DFT results

When Ta₆C₃N [R3] is calculated with DFT-PBEsol, the atomic volume is 12.5 A^3/atom.

When LaSc2Ga2N5 [R-3m] (on the lattice of YSc2Ga2N5) is calculated with DFT-r2SCAN, the average nearest-neighbor distance ⟨dNN⟩ is 2.204 Å and the avg. NN distance at the La site (6 neighbors) is 2.445 Å.

When ordered ZrS₁.₅Se₀.₅ [P3̄m1] is calculated with HSE06+D3(BJ), the computed smallest valence-to-conduction band gap at the same k-point is 1.271 eV and the hole effective mass mh* harmonically averaged over directions is 0.509 mₑ.

When Ba₂PbO₄ [Pbam] is calculated with SevenNet-l3i5 (machine-learned potential) (remark: without LO-TO splitting), the top zone-centre optical mode is 482 1/cm.

When WPtAg [P4/nmm] is calculated with TM, the density of states N(E) averaged over approximately EF ± 0.2 eV is 0.402 states/eV per atom.

When ordered In₀.₃₇₅Ga₀.₆₂₅Se₀.₆₂₅S₀.₃₇₅ [P3m1] (+1.5% biaxial strain in the (0001) plane) is calculated with r2SCAN+D3(BJ), the unit-cell parameter a is 3.848 Å, the unit cell dimension c is 32.04 Å, the calculated density is 4.786 g/cc, the average nearest-neighbor distance ⟨dNN⟩ is 2.489 Å, the smallest first-neighbour distance of selenium is 2.483 Å and the maximum first-shell bond length around selenium is 2.603 Å.

Measurements on TeO2 (P41212) find a volume of 14.66 Å³/atom (diffraction). We ran DFT-PBEsol on TeO₂ [Fdd2] (remark: doubtful: it relaxed to a cell whose proportions differ from the given one's by over 8%) and found that its atomic volume is 15.4 A^3/atom.

Experimentally, CaMgSn (Pnma) has a volume of 26.68 Å³/atom (diffraction). We ran PET-OMAD-S (machine-learned potential) on CaMgSn [F4̄3m] and found that its atomic volume is 29.5 A^3/atom.

When MgYIr₂Ga₂ [P3̄m1] (-2% biaxial strain in the (0001) plane) is calculated with SCAN+rVV10, the atomic volume is 16.8 A^3/atom.

In the lab, ZnTiO3 (R-3) shows a band gap of 3.1 eV. When ecandrewsite (ZnTiO₃) is calculated with optB88-vdW, the computed smallest valence-to-conduction band gap at the same k-point is 3.074 eV.

As measured, AlN (F-43m) has a smallest direct gap of 5.93 eV (film, spectroscopic ellipsometry). When AlN [F-43m] (-1.5% uniaxial strain along [111]) is calculated with PBE0, the computed smallest valence-to-conduction band gap at the same k-point is 6.522 eV.

When TaNbCrRu [P4mm] is calculated with DFT-HSE06, the computed band gap is 0.00 eV.

When MgYAu₂Zn₂ [P3̄m1] is calculated with DFT-PBEsol (remark: without LO-TO splitting), the top zone-centre optical mode is 250 1/cm.

We ran PET-OMAD-S (machine-learned potential) on ordered Ba₀.₇₅Ca₀.₂₅S [Cmmm] and found that its G_Hill is 26.38 GPa, its Hill-averaged Young's modulus is 67.12 GPa, its Hill-averaged Poisson ratio is 0.272, its longitudinal wave velocity of the polycrystalline aggregate is 4.549 km s⁻¹, its transverse wave speed cT in a polycrystalline solid is 2.545 km s⁻¹ and its Debye temperature ΘD from the average sound velocity is 272.7 K.

We ran DFT-PBEsol on CaNi2Si [Pmmn] and found that its ΔEf is -0.57 eV atom⁻¹.

When BaSrPtI [P2₁/m] is calculated with r2SCAN+SOC, the density of states N(E) averaged over approximately EF ± 0.2 eV is 0.406 states/eV per atom.

We ran DFT-HSE06 on Ni3Rh [Pm-3m] and found that its net magnetic moment μ is 1.04 Bohr magnetons per atom.

When SrTiN₂ [R3̄m] is calculated with DFT (LDA), the incompressibility is 186 GPa.

We ran DFT-HSE06 on InAl3P2As2 [Pmm2] and found that its computed band gap is 2.03 eV.

When CsRbWF6 [P3m1] is calculated with DFT-HSE06, the atomic volume is 18.9 A^3/atom.

When Mg₂EuAs₂ [P3̄m1] (-1% biaxial strain in the (0001) plane) is calculated with PBEsol+D3(BJ)+U, the maximum local spin moment is 6.732 μB, the E(ε) − E(0) is 1.950 meV/atom and the average of the two in-plane principal stresses (tension taken as positive) is -1.336 GPa.

When Ba₆Na₂CdIn₃ [Immm] is calculated with DFT-HSE06 (remark: doubtful: it includes the strain energy of another functional's geometry), the ΔH_mix relative to Ba₂CdIn (Fm3̄m) and Ba₂NaIn (Fm3̄m) is -4.863 meV/atom.

When Al4PAs3 [P-4m2] is calculated with DFT-PBEsol, the atomic volume is 22.3 A^3/atom.

We ran DFT-PBEsol on Be2SSe [P-4m2] (+2% biaxial strain in the (100) plane, other dimensions held) and found that its E(ε) − E(0) is 7.558 meV/atom and its average of the two in-plane principal stresses (tension taken as positive) is 4.044 GPa.

When ordered InP₀.₅As₀.₂₅Sb₀.₂₅ [P4̄2m] is calculated with DFT-PBEsol, the C44 is 33.60 GPa, the Hill-averaged Poisson ratio is 0.300, the HV (empirical estimate) is 3.888 GPa, the longitudinal wave velocity of the polycrystalline aggregate is 4.140 km s⁻¹, the transverse wave speed cT in a polycrystalline solid is 2.211 km s⁻¹ and the Debye temperature ΘD from the average sound velocity is 241.3 K.

When Ir₄Pt₂NiRhAl₄ [I4mm] is calculated with DFT (LDA), the density of states N(E) averaged over approximately EF ± 0.4 eV is 0.851 states/eV per atom and the ΔH_mix relative to Ir₂PtNiAl₂ (P4mm) and Ir₂PtRhAl₂ (P4mm) is 18.70 meV/atom.

We ran HSE12s+SOC on Ti3CuAl2 [P3m1] and found that its computed band gap is 0.00 eV.

When MgCaO₂ [R3̄m] (-2.4% biaxial strain in the (0001) plane, other dimensions held) is calculated with r2SCAN+D3(BJ), the E(ε) − E(0) is 14.60 meV/atom and the average of the two in-plane principal stresses (tension taken as positive) is -9.050 GPa.

When Ti₂WAl₃ [P3̄m1] is calculated with mBEEF, the density of states N(E) averaged over approximately EF ± 0.2 eV is 0.322 states/eV per atom.

When ScIn2Te2S2 [Cm] is calculated with HISS, the computed band gap is 0.00 eV.

When Sn5Ge2Si3 [R3m] (at 2 GPa) is calculated with rev-vdW-DF2, the density of states N(E) averaged over approximately EF ± 0.2 eV is 0.175 states/eV per atom.

When LaIrP [I4₁md] is calculated with optB88-vdW, the density of states N(E) averaged over approximately EF ± 0.2 eV is 0.615 states/eV per atom.